Simulation summary

At the DFT-LDA level, Nb3Au (P4/mmm) shows a cell volume per atom of 17 Å3/atom. Measurements on Nb3Au (Pm-3n) find a volume of 17.56 Å³/atom (diffraction).
According to PET-OMat-S (machine-learned potential), ordered Ir2Ge0.5Si0.5 (P4mm, no. 99) has a cell volume per atom of 15 Å3/atom.
According to PET-MAD-S 1.6 (machine-learned potential), ZrTi2AlB (P4/mmm, no. 123) has a cell volume per atom of 17 Å3/atom.
At the r2SCAN meta-GGA level, Mg3N2 (P-3m1) shows a cell volume per atom of 11 Å3/atom.
According to MACE-MPA-0 (machine-learned potential), SbGaAlAs3 (C2221) (remark: doubtful: it relaxed to a cell whose proportions differ from the given one's by over 8%) has a cell volume per atom of 27 Å3/atom.
According to HSE06 hybrid DFT, IrNi4 (I4/m) has a cell volume per atom of 12 Å3/atom.
According to HSE06 hybrid DFT, ordered Mo1.5W1.5Pt (R32, no. 155) has a cell volume per atom of 15 Å3/atom.
At the PET-MAD-S 1.6 (machine-learned potential) level, BaZn2As2 (P4/mmm, no. 123) (remark: doubtful: it relaxed to a cell whose proportions differ from the given one's by over 8%) shows a cell volume per atom of 23 Å3/atom. In the lab, BaZn2As2 (Pnma) shows a volume of 23.19 Å³/atom (diffraction).
At the r2SCAN meta-GGA level, MgPb2SSe2 (P-3m1, no. 164) shows a cell volume per atom of 26 Å3/atom.
According to r2SCAN meta-GGA, Li2GeF6 (P-31m, no. 162) has a cell volume per atom of 10 Å3/atom. As measured, Li2GeF6 (P321) has a volume of 10.48 Å³/atom (diffraction).
According to MACE-MPA-0 (machine-learned potential), VRhSb (F-43m, no. 216) (under 7.5 GPa pressure) has a cell volume per atom of 18 Å3/atom.
At the PET-OMat-S+D3(BJ) (machine-learned potential) level, HgSe (Pnma, no. 62) shows a cell volume per atom of 27 Å3/atom. In the lab, HgSe (F-43m) shows a volume of 28.07 Å³/atom (diffraction).
At the r2SCAN+SOC level, MgLaPt2Al2 (P-3m1, no. 164) shows a cell volume per atom of 20 Å3/atom.
At the TM level, RuRhGa2 (Fm-3m, no. 225) shows a cell volume per atom of 13 Å3/atom.
At the DFT-LDA level, TiGeSi (Imm2, no. 44) shows a cell volume per atom of 14 Å3/atom.
According to SevenNet-l3i5 (machine-learned potential), KSr2O6I (R-3) (-1.5% biaxial strain in the (11-20) plane) has a cell volume per atom of 16 Å3/atom.
At the DFT (PBEsol) level, LaYCo (Immm) shows a cell volume per atom of 25 Å3/atom.
According to DFT-LDA, BiSbOSe2 (Cmc2_1, no. 36) (remark: doubtful: it relaxed to a cell whose proportions differ from the given one's by over 8%) has a cell volume per atom of 23 Å3/atom.
At the PET-MAD-S 1.6+D3(BJ) (machine-learned potential) level, Ca2SSe (P4/mmm) shows a cell volume per atom of 24 Å3/atom.
According to r2SCAN meta-GGA, CoIrGe2Si2 (R-3m) has a cell volume per atom of 15 Å3/atom.
According to DFT (PBEsol), GaAl2P2Sb (I-4m2) (-1.2% uniaxial strain along [001]) has a cell volume per atom of 23 Å3/atom.
At the SCAN+rVV10 level, Rb2NaInI4 (P2/m, no. 10) shows a cell volume per atom of 43 Å3/atom.
At the PBEsol+D3 level, Sr2CdO2ClBr (I4mm, no. 107) shows a cell volume per atom of 20 Å3/atom.
At the PET-OMAD-S (machine-learned potential) level, ZrTaC (C2/m, no. 12) shows a cell volume per atom of 15 Å3/atom.
According to DFT (PBEsol), FePS (P2_1/c, no. 14) has a cell volume per atom of 13 Å3/atom.
According to DFT (PBEsol), LiAgGa2S4 (I-42m, no. 121) has a cell volume per atom of 20 Å3/atom.
According to AM05, TiCoAl (I4mm, no. 107) (-1.5% uniaxial strain parallel to [001]) has a cell volume per atom of 13 Å3/atom.
According to PBEsol+D3(BJ), η-AuSn4 (Ccce, no. 68) has a cell volume per atom of 24 Å3/atom. As measured, AuSn4 (Aea2) has a volume of 24.84 Å³/atom (diffraction).
At the r2SCAN+SOC level, GeSiCSn (Cc, no. 9) (under 5 GPa pressure) shows a cell volume per atom of 17 Å3/atom.
According to r2SCAN meta-GGA, ordered TaGe0.75Sn0.25 (R3m, no. 160) has a cell volume per atom of 19 Å3/atom.
At the HSE06 hybrid DFT level, SrCa2Te2Se (C2/m, no. 12) shows a cell volume per atom of 32 Å3/atom.
According to SevenNet-l3i5 (machine-learned potential), Er2AsO2 (I4/mmm, no. 139) has a cell volume per atom of 18 Å3/atom.